inverse perovskite Nd₃PbN, no spin | r2SCAN meta-GGA | V/N: 25.3 Å³ per atom
Pb₂TeBr₂ (P-3m1) | HSEsol | V/N: 35.2 Å³ per atom
sodium pentafluorotellurate(IV) (NaTeF₅) (Pnma) | r2SCAN+rVV10 | V/N: 14.7 Å³ per atom [measured: volume 15.44 Å³/atom (diffraction)]
SbAsSe3 (Pnma) | r2SCANh | V/N: 27.3 Å³ per atom
SmScSe₃ (Pnma) | HSE06 hybrid DFT | V/N: 24.8 Å³ per atom
Ca₅PN₅ (Pbcm) | r2SCAN meta-GGA | V/N: 14.5 Å³ per atom
Pb2ZrS4 (Pbam) | r2SCAN meta-GGA | V/N: 25.5 Å³ per atom
Ge₂Se₃ (R-3m) | vdW-DF-cx | V/N: 21.7 Å³ per atom